DFT results

With hybrid DFT (HSE06), we obtain for Sr4GeSiS8 in Pmc21 a theoretical band-gap energy of 3.4 eV.

Calculations on S₃SbSc in R3m with r2SCAN+rVV10 yield a theoretical band-gap energy of 1.4 eV.

With DFT (PBEsol), we obtain for Mg2IrCu3 in R-3m a volumetric mass density of 8.33 g cm⁻³, a ΔE vs. competing phases of -15 meV per atom and a DOS at the Fermi level of 0.44 per eV per atom.

Calculations on DyInMg (112̄1) in P6̄2m with DFT (r2SCAN) yield a H adsorption energy (r2SCAN) of -1.041 eV, a ΔE_ads(CO) at the r²SCAN level of -2.01 eV and a difference in adsorption energy (H minus CO) at the r2SCAN level of 0.97 eV.

With DFT (r2SCAN), we obtain for a neutral Mn vacancy in MnFe3Al4 in P4/mmm (Mn-rich) a defect formation enthalpy ΔH_f of 1.7 eV.

With r2SCAN+rVV10, we obtain for In₂Rb₃Sb₃ in Cmcm a volumetric mass density of 4.83 g cm⁻³, a ΔE vs. competing phases of 23 meV per atom and an E_coh per atom of 2.52 eV/atom.

Calculations on As₂Ge₃Se₆ in R3̄m with vdW-DF-cx yield a volumetric mass density of 5.74 g cm⁻³ and a ΔE vs. competing phases of 5 meV per atom.

With DFT (r2SCAN), we obtain for Mn₃NiZr₂ in P6₃/mmc a largest atomic magnetic moment of 3.29 μ_B, a magnetic polarization J of 0.94 T, a spin polarization ratio at the Fermi energy (absolute value) of 51 % and a min(E_non-FM) − E_FM of 22 meV per magnetic atom.

Calculations on C40 titanium disilicide with DFT (r2SCAN) yield an atomic volume of 14 Å^3/atom. Experimentally, TiSi2 (Fddd) has a volume of 14.14 Å³/atom (diffraction).

With DFT (r2SCAN), we obtain for AuBe in P213 a net spin moment of 0.0 μB per atom.

With DFT (r2SCAN), we obtain for MoSiTi in Pnma a net spin moment of 0.0 μB per atom.

Calculations on InO₂Rb (101̄1) in R3̄m with r2SCAN+rVV10 yield a surface energy per unit area of 0.8 J m-2.